{"compound": "brannerite-type MgV2O6", "space_group": "C2/m", "method": "HSE06", "calculated band gap [eV]": 4.06}
{"compound": "TiCrC2", "space_group": "R-3m, rhombohedral", "method": "r2SCAN", "Wulff-averaged surface energy [J/m2]": 1.52, "dominant facet family's share of the equilibrium crystal shape (ECS) area [%]": 100, "flatness of the equilibrium crystal shape": 1.02, "elongation of the Wulff shape": 1, "sphericity of the equilibrium crystal shape": 0.81, "formation energy of a 5 nm nanoparticle [eV atom⁻¹]": -0.291}
{"compound": "Ti5Al2C3", "space_group": "R-3m, rhombohedral", "system": "dilute Ir impurity", "method": "PBEsol", "heat of solution of iridium on the aluminum sublattice [eV]": -0.28, "E_sol(Ir_Al) at the solubility limit [eV]": 1.54, "volume change per Ir atom substituting for Al [Å^3]": -4.3}
{"compound": "Th3AsN3", "space_group": "R3m, rhombohedral", "method": "HSE06", "calculated min. direct gap [eV]": 1.65, "calculated band-gap energy (incl. SOC) [eV]": 1.44}
{"compound": "Ca3SiO", "space_group": "Pnma", "system": "interstitial Ni", "method": "the study of a defect (r2SCAN, against HSE06's band edges)", "defect formation energy at mid-gap under the most favorable growth conditions [eV]": 1.19, "midgap interstitial formation energy E_form relative to the elemental phase [eV]": 0.96}
{"compound": "HfMnSi", "space_group": "Pnma", "system": "(101) surface", "method": "r2SCAN", "r2SCAN molecular adsorption energy of H2 [eV]": -0.36}
{"compound": "GdAg3Se3", "space_group": "R-3, rhombohedral", "method": "r2SCAN", "V/N [Å³ per atom]": 24.0}
{"compound": "HfRhSi", "space_group": "Pnma", "system": "dilute Cu solute", "method": "r2SCAN", "solution energy of Cu relative to its pure element [eV]": -0.20, "Cu solution enthalpy at saturation [eV]": 0.00, "volume change per Cu solute atom [Å^3]": -1.5, "solution enthalpy difference (at saturation minus from the element) [eV]": 0.20}
{"compound": "Zr2N(110) surface", "space_group": "P4_2/mnm, tetragonal", "method": "the study of adsorption in BEEF-vdW (on RPBE's structures)", "standard deviation σ_BEEF of the binding energy of adsorbed CO [eV]": 0.20}
{"compound": "wolframite-type scandium niobate", "space_group": "P2/c, monoclinic", "method": "an optimally tuned hybrid (PBE-based, with a spin-orbit correction)", "excess of the minimum direct energy gap over E_g as predicted by the optimally tuned hybrid [eV]": 0.03}
{"compound": "bismuth metasilicate", "space_group": "Cmc2_1, orthorhombic", "method": "DD-r2SCANH with spin-orbit coupling", "E_g^dir − E_g (DD-r2SCANH) [eV]": 0.11}
{"compound": "Ca4SnN4", "space_group": "P-1, triclinic", "method": "HSE06", "formation enthalpy [eV atom⁻¹]": -0.70}
{"compound": "In4Sb3P", "space_group": "Pmm2, orthorhombic", "method": "r2SCAN+rVV10", "incompressibility [GPa]": 50}
{"compound": "Pd2SnAs", "space_group": "P21/c", "system": "(210) surface", "method": "RPBE", "ΔE_H (RPBE) [eV]": 0.28}
{"compound": "Na2MgBr2Cl2", "space_group": "Cmmm", "method": "r2SCAN+rVV10", "formation enthalpy [eV atom⁻¹]": -1.97}
{"compound": "Hf3ZrN2", "space_group": "Pm, monoclinic", "method": "r2SCAN", "incompressibility [GPa]": 194}
{"compound": "vanadium monoselenide", "space_group": "P6_3/mmc, hexagonal", "method": "r2SCAN", "calculated density [g/cm³]": 5.86, "energy above the lowest-energy combination of other phases [meV/atom]": -107, "cohesive energy per atom [eV atom⁻¹]": 4.66}
{"compound": "Sc6Mg3O", "space_group": "R-3m, rhombohedral", "method": "r2SCAN", "calculated density [g/cm³]": 2.79, "energy above the lowest-energy combination of other phases [meV/atom]": 82, "cohesive energy per atom [eV atom⁻¹]": 3.81, "DOS at E_F [per eV per atom]": 0.85}
{"compound": "cadmium pyroniobate", "space_group": "Fd-3m, cubic", "system": "compare: mixture", "method": "RPBE against the same mixture relaxed again", "ΔE_RPBE vs. competing-phase mixture [meV/atom]": 11}
{"compound": "barium thiosilicate", "space_group": "Pnma, orthorhombic", "method": "HSE06", "calculated min. direct gap [eV]": 4.12, "calculated band-gap energy (incl. SOC) [eV]": 4.12}
{"compound": "YFe5B2", "space_group": "P4/mmm, tetragonal", "method": "r2SCAN", "calculated density [g/cm³]": 6.42, "energy above the lowest-energy combination of other phases [meV/atom]": 371, "cohesive energy per atom [eV atom⁻¹]": 4.85, "DOS at E_F [per eV per atom]": 0.36}
{"compound": "TaNb2Mo2", "space_group": "Cmcm, orthorhombic", "method": "r2SCAN", "net spin moment [μB/atom]": 0.00}
{"compound": "gadolinium oxycarbonate", "space_group": "Cmcm, orthorhombic", "method": "an estimate of Ce³⁺'s light (PBEsol ΔSCF and a learned potential's force constants, scaled to measurement)", "predicted energy of the 5d–4f luminescence of Ce³⁺ [eV]": 3.09}
{"compound": "Tc7Fe3", "space_group": "P21", "method": "r2SCAN", "incompressibility [GPa]": 248}
{"compound": "GeSiO4", "space_group": "I-4, tetragonal", "system": "neutral O vacancy (V(O))", "method": "r2SCAN", "ΔM_tot per vacancy [μB]": 0.00}
{"compound": "SrMg2Ga2N4", "space_group": "P4/m, tetragonal", "method": "G₀W₀@r2SCAN (with r2SCAN's spin-orbit coupling added)", "calculated lowest direct energy gap at the G0W0 level including spin–orbit interaction [eV]": 3.20, "calculated difference between the direct and fundamental band gaps (G0W0+SOC) [eV]": 0.00}
{"compound": "Na2PdF5", "space_group": "C2/m", "method": "HSE06", "calculated band gap [eV]": 2.97}
{"compound": "Mn2ZnN", "space_group": "Cmcm, orthorhombic", "method": "r2SCAN", "net spin moment [μB/atom]": 0.00}
{"compound": "Y3BiO6", "space_group": "R-3, rhombohedral", "system": "Na on the Y site (Na(Y))", "method": "the study of a defect (r2SCAN, against HSE06's band edges, with one trapped carrier's self-interaction removed)", "defect formation energy at mid-gap under the most favorable growth conditions [eV]": -2.02}
{"compound": "rock salt yttrium monocarbide(100) surface", "method": "r2SCAN", "work function [eV]": 3.76}
{"compound": "B2 RhGa(110) surface", "method": "RPBE", "ΔE_O (RPBE) [eV]": 1.03, "energy of adsorption of CO (GGA-RPBE) [eV]": -1.38, "RPBE ΔΔE_ads (O − CO) [eV]": 2.406}
{"compound": "CsHf2(AsO4)3", "space_group": "R-3c, rhombohedral", "method": "evGW0 from r2SCAN", "lowest direct quasiparticle bandgap at the evGW₀ level [eV]": 7.94}